{"compound": "NbPdGe", "space_group": "Pnma", "method": "r²SCAN", "E_f [eV per atom]": -0.52}
{"compound": "Sr3BSbO3", "space_group": "P63/mmc", "system": "Ge substituting for Sb, 1 in 6", "method": "GGA-PBEsol", "total spin magnetic moment of the cell [μB]": 1, "largest local spin magnetic moment μ_spin [μB]": 0.475}
{"compound": "HMnCl3", "space_group": "P-1", "method": "rVV10", "remark": "not the ground state; doubtful", "me* [m_e]": 2.24}
{"compound": "ordered GaTe0.625S0.375", "space_group": "Pm", "method": "PET-OMAD-S+D3(BJ) (machine-learned potential)", "frequency of the highest optical mode at Γ in the computed cell [cm^-1]": 322.3}
{"compound": "Zn2SnPbAs2Sb2", "space_group": "C2", "method": "DFT-LDA", "density of states within about 0.4 eV of the Fermi energy [states/eV per atom]": 0.128, "formation energy referenced to the I212121 phases of ZnSnAsSb and ZnPbAsSb [meV per atom]": 0.514}
{"compound": "Zr5Ge4", "space_group": "P63/mcm", "system": "Ti substituting for Zr (7-fold site), 1 in 20", "method": "PET-OMat-S (machine-learned potential)", "energy of substitution [eV]": 0.52}
{"compound": "Fe2Pd3Ni", "system": "(100)-cut slab, about 12 Å thick ({112} on the underlying tetragonal axes), with Co for the outermost Fe", "method": "GGA-PBEsol", "density of states within about 0.2 eV of the Fermi energy [states/eV per atom]": 1.208, "spin polarisation near the Fermi level [%]": -73.14, "largest local spin magnetic moment μ_spin [μB]": 3.102}
{"compound": "CaCo2BP", "space_group": "I4mm", "method": "HSE", "theoretical Eg [eV]": 0.00}
{"compound": "In3P2As", "space_group": "P63mc", "system": "(10-10) face, 7.3 Å film", "method": "HSEsol", "theoretical Eg [eV]": 1.62}
{"compound": "Mg2Rh4SnGe", "space_group": "P4/mmm", "system": "neutral C interstitial, 32-atom cell", "method": "BEEF-vdW", "density of states within about 0.4 eV of the Fermi energy [states/eV per atom]": 0.491}
{"compound": "BaN6", "space_group": "P21/m", "system": "Sr substituting for Ba, 1 in 4", "method": "DD-r2SCANH", "theoretical largest eigenvalue gap in the neighborhood of the Fermi level [eV]": 6.773, "theoretical energy gap between occupied and unoccupied states [eV]": 6.773}
{"compound": "L10 AuCu", "space_group": "P4/mmm", "method": "GGA-PBEsol", "a-axis lattice constant [angstrom]": 2.823, "c-axis length [angstrom]": 3.566, "measured": "a = 2.8, c = 3.67 Å (X-ray diffraction)"}
{"compound": "NaPb2O6I", "space_group": "P21/c", "system": "F_O (site 3 of 3), 1 in 24", "method": "SevenNet-0 (machine-learned potential)", "energy of substitution [eV]": -1.37}
{"compound": "YbNi2P2", "space_group": "I4/mmm", "system": "(100) face, 9.6 Å film", "method": "HSE", "theoretical Eg [eV]": 0.00}
{"compound": "Sr2AuZn3", "space_group": "Fmmm", "system": "neutral Au interstitial, 36-atom cell, from the pure elements", "method": "r2SCAN+SOC", "remark": "doubtful: it includes the strain energy of another functional's geometry", "formation energy E_f [eV]": 0.18}
{"compound": "ScPd5In2", "space_group": "I4/mmm", "system": "neutral In vacancy, 32-atom cell, from the pure elements", "method": "GGA-PBEsol", "formation energy E_f [eV]": 1.35}
{"compound": "ordered Sc0.5Al0.5N", "space_group": "P3m1", "system": "(11-20) face, 5.0 Å film", "method": "GGA-PBEsol", "ionization potential (IP) [eV]": 4.42}
{"compound": "Ta7V6", "space_group": "R-3m", "method": "GGA-PBEsol", "lowest q = 0 optical phonon frequency ν_opt (minus sign if imaginary) [cm^-1]": 65.35}
{"compound": "ordered In0.25Al0.75P", "space_group": "Cm", "system": "(010) face, 9.8 Å film", "method": "HSE", "ionization potential (IP) [eV]": 6.08}
{"compound": "Ca6O5F", "space_group": "C2/m", "method": "SevenNet-0 (machine-learned potential)", "E_f [eV per atom]": -2.87}
{"compound": "Ba2MgZn3Al4", "space_group": "P-4m2", "system": "neutral V_Zn (4-fold site), 30-atom cell", "method": "r²SCAN", "density of states within about 0.4 eV of the Fermi energy [states/eV per atom]": 0.485}
{"compound": "K2CaSn2S4", "space_group": "C2/m", "method": "r2SCAN+D3(BJ)", "theoretical lowest direct bandgap [eV]": 1.409}
{"compound": "Ba2Si (dibarium silicide)", "space_group": "P31m", "system": "Ga_Si (3-fold site), 1 in 9", "method": "HISS", "total spin magnetic moment of the cell [μB]": 1, "largest local spin magnetic moment μ_spin [μB]": 0.386}
{"compound": "NbCr2Se2S4", "space_group": "Cm", "method": "r2SCAN+rVV10", "density of states within about 0.4 eV of the Fermi energy [states/eV per atom]": 0.375, "spin polarisation near the Fermi level [%]": 55.21, "largest local spin magnetic moment μ_spin [μB]": 2.886, "formation energy referenced to the C2/m phases of NbCr2Se6 and NbCr2S6 [meV per atom]": -5.670}